Simulation summary

Q: What does PBEsol give for Pd1 Pt1 Sn8 in C222 (uniaxial strain ∥ [100]: +1%)?
A: The volume is 23.5 Å³ per atom.

Task: estimate the MACE-MPA-0+D3(BJ) (machine-learned potential) result for C2 Si1 Ti1 in P3m1 (biaxial ε<sub>∥</sub> = +0.75%, (0001) plane).
Answer: volume 11.4 Å³ per atom

Task: estimate the LAK result for Bi1 Cu1 O2 in Immm (biaxial ε<sub>∥</sub> = -2.25%, (010) plane).
Answer: volume 16.8 Å³ per atom

In experiments on unstrained NiGa (Pm-3m), the volume is 12.02 Å³/atom (diffraction).
Q: What does vdW-DF2 give for B2 NiGa in Pm-3m (biaxial ε<sub>∥</sub> = -2%, (110) plane)?
A: The volume is 13.7 Å³ per atom.

Task: estimate the rigid-ion Morse (force field) result for Mg4SnSiO8 in F-43m.
Answer: volume 10.8 Å³ per atom

Q: What does PBE+U give for Gd3MnB7 in Cmcm?
A: The volume is 11.8 Å³ per atom.

Q: What does LDA give for O8 Ti3 W1 in C2/m (biaxial ε<sub>∥</sub> = +0.75%, (010) plane) (remark: doubtful)?
A: The volume is 10.4 Å³ per atom.

Task: estimate the rigid-ion Morse (force field) result for ordered Mg<sub>0.5</sub>Zn<sub>0.5</sub>O in R3m (biaxial ε<sub>∥</sub> = -4.5%, (0001) plane).
Answer: volume 11.2 Å³ per atom

Q: What does PBEsol give for Ga1 In5 N6 in P3m1 (biaxial ε<sub>∥</sub> = -1.5%, (0001) plane)?
A: The volume is 14.5 Å³ per atom.

Task: estimate the PET-OMat-S (machine-learned potential) result for C1 Cr2 N1 Nb2 in P4mm (uniaxial strain ∥ [100]: -4.5%).
Answer: volume 11.4 Å³ per atom

Task: estimate the PET-OMat-S+D3(BJ) (machine-learned potential) result for ordered SbSBr<sub>0.25</sub>I<sub>0.75</sub> in Pm.
Answer: volume 28.2 Å³ per atom

Task: estimate the PBEsol result for ordered Sr<sub>0.5</sub>Ca<sub>0.5</sub>NbO<sub>3</sub> in Fm-3m.
Answer: volume 12.8 Å³ per atom

Task: estimate the RPBE+D3 result for KLaSn2O6 in P4/mmm (+2.4% biaxial strain in the (001) plane).
Answer: volume 14.4 Å³ per atom

Q: What does PBE+D4 give for ordered AlSe<sub>0.5</sub>S<sub>0.5</sub> in P-6m2?
A: The volume is 22.8 Å³ per atom.

Q: What does PET-OMAD-S (machine-learned potential) give for InGa5As6 in P3m1?
A: The volume is 23.6 Å³ per atom.

Task: estimate the r2SCAN result for Ti3VSi2Ge2 in Pmmm (-0.8% biaxial strain in the (001) plane).
Answer: volume 14.7 Å³ per atom

Q: What does PBE+D3(BJ) give for WMoS2Se2 in P3m1?
A: The volume is 18.5 Å³ per atom.

Task: estimate the PET-OMat-S (machine-learned potential) result for CoPt2NiAl4 in Amm2 (+1.5% biaxial strain in the (001) plane).
Answer: volume 13.6 Å³ per atom

Task: estimate the PET-OMat-S (machine-learned potential) result for ordered IrGe<sub>0.25</sub>Si<sub>0.75</sub> in Pm.
Answer: volume 14.9 Å³ per atom

Q: What does PBE give for Bi3 Lu3 Pd1 Pt2 in Imm2?
A: The volume is 25.0 Å³ per atom.

Q: What does PET-OMat-S (machine-learned potential) give for Hf1 N1 Zr1 in Pm (biaxial ε<sub>∥</sub> = -1.5%, (001) plane)?
A: The volume is 15.7 Å³ per atom.

Q: What does rVV10 give for Sn4SSe3 in Pm?
A: The volume is 28.1 Å³ per atom.

Task: estimate the PBEsol result for C5 V3 W2 in I-4m2.
Answer: volume 11.8 Å³ per atom

Q: What does PBE give for SnSiGe2 in Cm (+1% uniaxial strain along [100])?
A: The volume is 26.1 Å³ per atom.

Q: What does MACE-MPA-0 (machine-learned potential) give for LaAgSn2O6 in P4/mmm (at 8 GPa)?
A: The volume is 13.0 Å³ per atom.

Task: estimate the PBEsol result for Co3 Mg1 O4 in P2/m (uniaxial strain ∥ [010]: -1.2%).
Answer: volume 8.9 Å³ per atom

Task: estimate the PBE result for F6 Mn1 W1 in R-3 (biaxial ε<sub>∥</sub> = +1.6%, (0001) plane).
Answer: volume 16.8 Å³ per atom

Q: What does PBEsol give for Co1 Rh1 in P-6m2 (biaxial ε<sub>∥</sub> = +0.5%, (11-20) plane)?
A: The volume is 12.4 Å³ per atom.

Q: What does optB88-vdW give for Al2PSb in P4/mmm (at 6 GPa)?
A: The volume is 19.6 Å³ per atom.

Q: What does PBEsol give for Ni3 Pd3 Sn2 in Pmm2?
A: The volume is 14.2 Å³ per atom.

Q: What does PBE give for C3 Hf1 Nb1 Ta1 in P3m1 (uniaxial strain ∥ [0001]: -3%)?
A: The volume is 11.5 Å³ per atom.

Task: estimate the PET-OMat-S (machine-learned potential) result for Pr1 Ru2 Si2 in I4/mmm.
Answer: volume 17.6 Å³ per atom